Computed values

Crystal, Symmetry, System, Theory, Remark, Result, measured
monoclinic CoSb2, P21/c, -, DFT-r2SCAN, -, mean atomic volume 20 A^3/atom, -
CdHgSTe, P3m1, (0001) plane strained biaxially by +0.8%, revPBE, -, mean atomic volume 33 A^3/atom, -
LiMn3Co2O8, Cm, -, PBE+U, -, lattice parameter along the a axis 10.45 angstrom; b-axis lattice constant 5.833 angstrom; length of lattice vector c 5.884 angstrom; β (conventional cell) 123.8 degrees, -
CsCl-type CoFe, -, -, AM05, -, DOS within ~0.2 eV of EF 0.766 states/eV per atom; mean Fermi velocity ⟨vF⟩ 3.650 10⁵ m/s; degree of spin polarisation around EF -58.12 %; maximum atom-resolved spin moment 2.709 Bohr magnetons, "ordered moment = 3.05 μB (ordered CsCl type, for Fe, approximate)"
cubic perovskite AgNbO3, -, using the NaNbO3 cell parameters, DFT-r2SCAN, -, electron effective mass m* 0.41 m₀, -
KGdIr2Se6, P4/mmm, +2.4% biaxial strain in the (001) plane, PET-OMat-S (machine-learned potential), -, mean atomic volume 24 A^3/atom, -
TiVW2N2, C222_1, (001) plane strained biaxially by -2%, DFT-PBE, -, mean atomic volume 11 A^3/atom, -
Ca2CuSbO4, P4/mmm, at 10 GPa, DFT-PBE, -, mean atomic volume 13 A^3/atom, -
cubic SrSi2, -, (111) plane strained biaxially by -3%, PET-OMat-S (machine-learned potential), -, mean atomic volume 23 A^3/atom, unstrained SrSi2 (P4132): volume = 23.26 Å³/atom (diffraction)
ordered AlP0.75Sb0.25, Amm2, -, DFT-PBE, without LO-TO splitting, highest-frequency Γ mode without LO–TO splitting 418 cm⁻¹, -
Sb2SSeI2, P21/m, -2.4% uniaxial strain along [001], PBE+D3(BJ), doubtful, harmonic average of the effective mass of holes over crystal directions 1.047 m₀, -
CuAuO2, R-3m, at 8 GPa, BLYP, "doubtful: the run may have ended in a false, metastable or unconverged electronic or spin state", magnetic moment 0.0 μ_B/atom, -
AlCu, Pm-3m, -, LAK, -, DOS within ~0.2 eV of EF 0.309 states/eV per atom; mean Fermi velocity ⟨vF⟩ 8.653 10⁵ m/s, -
tr6-CaGe2, -, -, DFT-PBE, -, Fermi-level density of states 0.126 states/eV per atom, -
Ni4Cu3In7, P3m1, at 10 GPa, DFT-PBEsol, doubtful, crystal density 9.119 g/cc; mean nearest-neighbour (NN) spacing 2.578 angstrom; smallest first-neighbour distance of indium 2.563 angstrom; d_max from In to its first coordination shell 3.304 angstrom; volume change -15.81 %, -
MgGeNP, P3m1, -, DFT-PBE, -, computed energy band gap 1.3 eV, -
wurtzite GaN, P6_3mc, -, DFT-PBEsol, -, lowest Γ-point phonon frequency excluding acoustic modes (imaginary reported as negative) 137.9 cm⁻¹, -
TaWMo2Se8, P-6m2, (0001) plane strained biaxially by -2.4%, PBE+D3(BJ), -, mean atomic volume 19 A^3/atom, -
InAl2P2As, P3m1, shear strain of +2.25% between the [1-100] and [11-20] directions, GW (G0W0@PBE), -, computed lowest direct band-gap energy E_dir 1.302 eV, -
Ca2TiSnO6, Amm2, -, RPBE, doubtful: it includes the strain energy of another functional's geometry, heat of formation -2.5 eV/atom, -
ZnMnO3, I4/mcm, -, DFT-PBE, doubtful: it includes the strain energy of another functional's geometry, heat of formation -1.3 eV/atom, -
CeCuZn, Imm2, -, PBE+D3(BJ), -, DOS within ~0.2 eV of EF 2.011 states/eV per atom; degree of spin polarisation around EF 56.19 %; maximum atom-resolved spin moment 0.491 Bohr magnetons, -
SnSb, P4/mmm, -, LAK, -, mean atomic volume 31 A^3/atom, SnSb (Fm-3m): volume = 28.79 Å³/atom (diffraction)
GeSi2N4, Cc, -0.5% uniaxial strain along [010], SevenNet-0+D3(BJ) (machine-learned potential), -, strain energy per atom 0.251 meV atom⁻¹; tension-positive uniaxial stress -1.607 GPa, -